First-principles data

formula; symmetry; functional; result; lab value
chalcopyrite CuGaS2; I-42d; DFT-HSE06; "calculated minimum vertical gap between the valence and conduction bands 2.20 eV; calculated band gap in the presence of spin-orbit coupling 2.20 eV"; band gap = 2.43 eV (chalcopyrite), band gap = 2.4 eV (chalcopyrite)
18H-SiC; -; HSE06+D3; "calculated minimum vertical gap between the valence and conduction bands 4.39 eV; mass per unit volume 3.31 g/cm3"; "SiC (3C, F-43m): smallest direct gap = 6.0 eV (298 K); SiC (phase not stated): density = 3211 kg/m³"
rocksaline MgWN2; -; DFT-HSE06; "calculated minimum vertical gap between the valence and conduction bands 2.45 eV; calculated band gap in the presence of spin-orbit coupling 1.54 eV; mass per unit volume 10.23 g/cm3; ΔE vs. competing phases -226 meV per atom"; -
(COS)(CO2)8; Cm; r²SCAN+D3; calculated minimum vertical gap between the valence and conduction bands 5.66 eV; -